{"compound": "BiCu₃S₄", "space_group": "#31", "method": "DFT-r2SCAN", "phonon cutoff frequency [cm⁻¹]": 312, "phonon band center [cm⁻¹]": 175, "Debye characteristic temperature from the first moment of the phonon spectrum [K]": 336, "max. phononic bandgap width [cm⁻¹]": 16, "ZPE [meV/atom]": 32.6, "specific isochoric heat capacity cv at T = 298 K [kJ/(kg K)]": 0.351}
{"compound": "Al₂GeO₅", "space_group": "#63", "method": "DFT-r2SCAN", "phonon cutoff frequency [cm⁻¹]": 952, "ωLO,max at Γ [cm⁻¹]": 952, "phonon band center [cm⁻¹]": 465, "Debye characteristic temperature from the first moment of the phonon spectrum [K]": 893, "max. phononic bandgap width [cm⁻¹]": 0, "ZPE [meV/atom]": 86.5}
{"compound": "trigonal tellurium", "measured": "Debye temperature = 153.15 K", "method": "r2SCAN+rVV10", "phonon cutoff frequency [cm⁻¹]": 149, "phonon band center [cm⁻¹]": 88, "Debye characteristic temperature from the first moment of the phonon spectrum [K]": 169, "max. phononic bandgap width [cm⁻¹]": 21, "ZPE [meV/atom]": 16.4, "specific isochoric heat capacity cv at T = 298 K [kJ/(kg K)]": 0.192}
{"compound": "ScNi4As2", "space_group": "P42/mnm", "method": "DFT-r2SCAN", "phonon cutoff frequency [cm⁻¹]": 312, "phonon band center [cm⁻¹]": 188, "Debye characteristic temperature from the first moment of the phonon spectrum [K]": 360, "max. phononic bandgap width [cm⁻¹]": 0, "ZPE [meV/atom]": 34.9, "specific isochoric heat capacity cv at T = 298 K [kJ/(kg K)]": 0.377}
{"compound": "Ba7Sc(BO3)6", "space_group": "R-3", "method": "DFT-r2SCAN", "remark": "may be too low, without LO-TO splitting", "phonon cutoff frequency [cm⁻¹]": 1250}
{"compound": "rock salt lutetium bismuthide", "method": "r2SCAN+rVV10", "phonon cutoff frequency [cm⁻¹]": 129, "phonon band center [cm⁻¹]": 90, "Debye characteristic temperature from the first moment of the phonon spectrum [K]": 172, "max. phononic bandgap width [cm⁻¹]": 0, "ZPE [meV/atom]": 16.7, "specific isochoric heat capacity cv at T = 298 K [kJ/(kg K)]": 0.128}
{"compound": "CuBSeS", "space_group": "#24", "method": "DFT-r2SCAN", "phonon cutoff frequency [cm⁻¹]": 682, "ωLO,max at Γ [cm⁻¹]": 654, "phonon band center [cm⁻¹]": 297, "Debye characteristic temperature from the first moment of the phonon spectrum [K]": 570, "max. phononic bandgap width [cm⁻¹]": 135, "ZPE [meV/atom]": 55.3}
{"compound": "Ba₂AuSe", "space_group": "#59", "method": "r2SCAN+rVV10", "phonon cutoff frequency [cm⁻¹]": 128, "phonon band center [cm⁻¹]": 79, "Debye characteristic temperature from the first moment of the phonon spectrum [K]": 152, "max. phononic bandgap width [cm⁻¹]": 0, "ZPE [meV/atom]": 14.8, "specific isochoric heat capacity cv at T = 298 K [kJ/(kg K)]": 0.179}
{"compound": "Hf₃Ge", "space_group": "#86", "method": "DFT-r2SCAN", "phonon cutoff frequency [cm⁻¹]": 229, "phonon band center [cm⁻¹]": 131, "Debye characteristic temperature from the first moment of the phonon spectrum [K]": 251, "max. phononic bandgap width [cm⁻¹]": 47, "ZPE [meV/atom]": 24.4, "specific isochoric heat capacity cv at T = 298 K [kJ/(kg K)]": 0.158}
{"compound": "LiInRh4O8", "space_group": "F-43m", "method": "DFT-r2SCAN", "phonon cutoff frequency [cm⁻¹]": 631, "ωLO,max at Γ [cm⁻¹]": 630, "phonon band center [cm⁻¹]": 386, "Debye characteristic temperature from the first moment of the phonon spectrum [K]": 741, "max. phononic bandgap width [cm⁻¹]": 44, "ZPE [meV/atom]": 71.9}
{"compound": "Tl₅Se₂Br", "space_group": "#140", "method": "r2SCAN+rVV10", "phonon cutoff frequency [cm⁻¹]": 139, "ωLO,max at Γ [cm⁻¹]": 134}
{"compound": "BaGa₂As₂O₇", "space_group": "#155", "method": "DFT-r2SCAN", "phonon cutoff frequency [cm⁻¹]": 989, "ωLO,max at Γ [cm⁻¹]": 989, "phonon band center [cm⁻¹]": 342, "Debye characteristic temperature from the first moment of the phonon spectrum [K]": 656, "max. phononic bandgap width [cm⁻¹]": 181, "ZPE [meV/atom]": 63.6}
{"compound": "BaZn(BO₃)F", "space_group": "#174", "method": "DFT-r2SCAN", "phonon cutoff frequency [cm⁻¹]": 1348, "ωLO,max at Γ [cm⁻¹]": 1348, "phonon band center [cm⁻¹]": 407, "Debye characteristic temperature from the first moment of the phonon spectrum [K]": 780, "max. phononic bandgap width [cm⁻¹]": 301, "ZPE [meV/atom]": 75.7}
{"compound": "Zr₅Pt₃", "space_group": "#193", "measured": "Debye temperature = 190 K (from the heat capacity, on a polycrystal)", "method": "DFT-r2SCAN", "phonon cutoff frequency [cm⁻¹]": 264, "phonon band center [cm⁻¹]": 118, "Debye characteristic temperature from the first moment of the phonon spectrum [K]": 227, "max. phononic bandgap width [cm⁻¹]": 0, "ZPE [meV/atom]": 22.0, "specific isochoric heat capacity cv at T = 298 K [kJ/(kg K)]": 0.186}
{"compound": "Cs3NaPb4", "space_group": "Cmcm", "method": "DFT-r2SCAN", "phonon cutoff frequency [cm⁻¹]": 191, "ωLO,max at Γ [cm⁻¹]": 191, "phonon band center [cm⁻¹]": 64, "Debye characteristic temperature from the first moment of the phonon spectrum [K]": 122, "max. phononic bandgap width [cm⁻¹]": 54, "ZPE [meV/atom]": 11.8}
{"compound": "ZnGaSnSb₃", "space_group": "#44", "method": "r2SCAN+rVV10", "remark": "may be too low, without LO-TO splitting", "phonon cutoff frequency [cm⁻¹]": 216}
{"compound": "Li2VF6", "space_group": "P42/mnm", "method": "r2SCAN+U", "phonon cutoff frequency [cm⁻¹]": 709, "ωLO,max at Γ [cm⁻¹]": 709, "phonon band center [cm⁻¹]": 320, "Debye characteristic temperature from the first moment of the phonon spectrum [K]": 614, "max. phononic bandgap width [cm⁻¹]": 38, "ZPE [meV/atom]": 59.6}
{"compound": "sodium tetrafluoroberyllate", "space_group": "#14", "method": "DFT-r2SCAN", "phonon cutoff frequency [cm⁻¹]": 946, "ωLO,max at Γ [cm⁻¹]": 946, "phonon band center [cm⁻¹]": 328, "Debye characteristic temperature from the first moment of the phonon spectrum [K]": 629, "max. phononic bandgap width [cm⁻¹]": 203, "ZPE [meV/atom]": 61.0}
{"compound": "Ba₅Ru₂O₁₀", "space_group": "#20", "method": "DFT-r2SCAN", "phonon cutoff frequency [cm⁻¹]": 735, "phonon band center [cm⁻¹]": 272, "Debye characteristic temperature from the first moment of the phonon spectrum [K]": 522, "max. phononic bandgap width [cm⁻¹]": 24, "ZPE [meV/atom]": 50.6, "specific isochoric heat capacity cv at T = 298 K [kJ/(kg K)]": 0.338}
{"compound": "ordered Sn₀.₅Ge₀.₅O₂", "space_group": "#65", "method": "DFT-r2SCAN", "phonon cutoff frequency [cm⁻¹]": 821, "ωLO,max at Γ [cm⁻¹]": 821, "phonon band center [cm⁻¹]": 412, "Debye characteristic temperature from the first moment of the phonon spectrum [K]": 790, "max. phononic bandgap width [cm⁻¹]": 0, "ZPE [meV/atom]": 76.5}
{"compound": "Nb₇Ru₆B₈", "space_group": "#175", "method": "DFT-r2SCAN", "phonon cutoff frequency [cm⁻¹]": 687, "phonon band center [cm⁻¹]": 335, "Debye characteristic temperature from the first moment of the phonon spectrum [K]": 643, "max. phononic bandgap width [cm⁻¹]": 166, "ZPE [meV/atom]": 62.3, "specific isochoric heat capacity cv at T = 298 K [kJ/(kg K)]": 0.307}
{"compound": "NaNi(SO₄)F", "space_group": "#15", "method": "r2SCAN+U", "phonon cutoff frequency [cm⁻¹]": 1191, "ωLO,max at Γ [cm⁻¹]": 1191, "phonon band center [cm⁻¹]": 434, "Debye characteristic temperature from the first moment of the phonon spectrum [K]": 832, "max. phononic bandgap width [cm⁻¹]": 344, "ZPE [meV/atom]": 80.7}
{"compound": "praseodymium ruthenate pyrochlore", "method": "DFT-r2SCAN", "remark": "may be too low, without LO-TO splitting", "phonon cutoff frequency [cm⁻¹]": 634}
{"compound": "Ca₂TiSn₂O₈", "space_group": "#12", "method": "DFT-r2SCAN", "phonon cutoff frequency [cm⁻¹]": 689, "ωLO,max at Γ [cm⁻¹]": 689, "phonon band center [cm⁻¹]": 353, "Debye characteristic temperature from the first moment of the phonon spectrum [K]": 676, "max. phononic bandgap width [cm⁻¹]": 0, "ZPE [meV/atom]": 65.6}
{"compound": "Hf₅Te₄", "space_group": "#87", "method": "DFT-r2SCAN", "phonon cutoff frequency [cm⁻¹]": 187, "phonon band center [cm⁻¹]": 120, "Debye characteristic temperature from the first moment of the phonon spectrum [K]": 230, "max. phononic bandgap width [cm⁻¹]": 0, "ZPE [meV/atom]": 22.3, "specific isochoric heat capacity cv at T = 298 K [kJ/(kg K)]": 0.155}
{"compound": "TaF5", "space_group": "Pnma", "method": "r2SCAN+rVV10", "phonon cutoff frequency [cm⁻¹]": 761, "ωLO,max at Γ [cm⁻¹]": 761, "phonon band center [cm⁻¹]": 301, "Debye characteristic temperature from the first moment of the phonon spectrum [K]": 578, "max. phononic bandgap width [cm⁻¹]": 139, "ZPE [meV/atom]": 56.0}
{"compound": "SrBeF4", "space_group": "P21/c", "method": "DFT-r2SCAN", "phonon cutoff frequency [cm⁻¹]": 957, "ωLO,max at Γ [cm⁻¹]": 957, "phonon band center [cm⁻¹]": 343, "Debye characteristic temperature from the first moment of the phonon spectrum [K]": 659, "max. phononic bandgap width [cm⁻¹]": 192, "ZPE [meV/atom]": 63.8}
{"compound": "MnGa₄O₈", "space_group": "#12", "method": "r2SCAN+U", "phonon cutoff frequency [cm⁻¹]": 813, "phonon band center [cm⁻¹]": 404, "Debye characteristic temperature from the first moment of the phonon spectrum [K]": 775, "max. phononic bandgap width [cm⁻¹]": 0, "ZPE [meV/atom]": 75.1, "specific isochoric heat capacity cv at T = 298 K [kJ/(kg K)]": 0.506}
{"compound": "pyrite-type ruthenium disulfide", "space_group": "#205", "method": "DFT-r2SCAN", "phonon cutoff frequency [cm⁻¹]": 441, "phonon band center [cm⁻¹]": 306, "Debye characteristic temperature from the first moment of the phonon spectrum [K]": 587, "max. phononic bandgap width [cm⁻¹]": 14, "ZPE [meV/atom]": 56.9, "specific isochoric heat capacity cv at T = 298 K [kJ/(kg K)]": 0.375}
{"compound": "CuAuIn2Te4", "space_group": "I-42m", "method": "r2SCAN+rVV10", "remark": "may be too low, without LO-TO splitting", "phonon cutoff frequency [cm⁻¹]": 190}
{"compound": "Dy₃NiGaSe₇", "space_group": "#173", "method": "DFT-r2SCAN", "phonon cutoff frequency [cm⁻¹]": 278, "ωLO,max at Γ [cm⁻¹]": 278, "phonon band center [cm⁻¹]": 135, "Debye characteristic temperature from the first moment of the phonon spectrum [K]": 258, "max. phononic bandgap width [cm⁻¹]": 39, "ZPE [meV/atom]": 25.0}
{"compound": "GdFe₄B", "space_group": "#191", "method": "DFT-r2SCAN", "phonon cutoff frequency [cm⁻¹]": 604, "phonon band center [cm⁻¹]": 243, "Debye characteristic temperature from the first moment of the phonon spectrum [K]": 466, "max. phononic bandgap width [cm⁻¹]": 140, "ZPE [meV/atom]": 45.2, "specific isochoric heat capacity cv at T = 298 K [kJ/(kg K)]": 0.335}